DFT results

When rhombohedral InHg in R-3m is calculated with DFT (PBE), the cell volume per atom is 27.4 Å³/atom. In the lab, it shows a volume of 24.12 Å³/atom (diffraction). When rhombohedral ZnSnF6 (zinc hexafluorostannate) in R-3 is calculated with r2SCAN+rVV10, the cell volume per atom is 12.7 Å³/atom. In the lab, it shows a volume of 13.55 Å³/atom (diffraction). When SnNbS2 in P63/mmc is calculated with DFT (r2SCAN), the density ρ is 5.41 g cm⁻³, the energy above the convex hull of competing phases is 0 meV per atom, the cohesive energy Ec is 4.89 eV atom⁻¹ and the total density of states (TDOS) at EF is 0.28 per eV per atom. Experimentally, it has a density of 5.51 g/cm³ (X-ray density, X-ray powder diffraction). We ran DFT (r2SCAN) on rhombohedral MgLiH3 in R3c and found that its net magnetization is 0.00 μ_B/atom. When V3ReRu4Ge2 in R-3m is calculated with DFT (r2SCAN), the net magnetization is 0.00 μ_B/atom. When SiGeO4 of TON topology incorporating 12 CF2 bridging units is calculated with PBE-D3, the DC dielectric constant is 4.40, the H2O binding strength is 20.8 kJ/mol and the density ρ is 2.74 g cm⁻³. When C-doped hBN (dopants on B sites (-1,0), (1,1) and N sites (-1,-1), (0,0)) at a lattice strain of (−1, −1)% is calculated with PBE, the zero-phonon energy E_ZPL is 2.978 eV, the Huang–Rhys parameter S is 0.815, the difference dipole moment is 4.21 D and the triplet energy relative to the ground state is 2.65 eV. When monoclinic SnS2Br2 in P21/c is calculated with HSE06+D3, the computed energy band gap is 2.01 eV. When orthorhombic PbAl2O4 (lead aluminate) in Ama2 is calculated with DFT (r2SCAN), the cell volume per atom is 14.1 Å³/atom. As measured, it has a volume of 14.14 Å³/atom (diffraction). We ran DFT (r2SCAN) on Sr2YSbO6 in P21/c and found that its computed energy band gap is 4.79 eV. When rhombohedral Al4Ba5Si4H6 in R3m is calculated with r2SCAN+rVV10, the density ρ is 3.86 g cm⁻³, the energy above the convex hull of competing phases is 23 meV per atom and the cohesive energy Ec is 3.68 eV atom⁻¹. When trigonal Sn2Cs3Br9 in P3m1 is calculated with r2SCAN+rVV10, the cell volume per atom is 35.9 Å³/atom.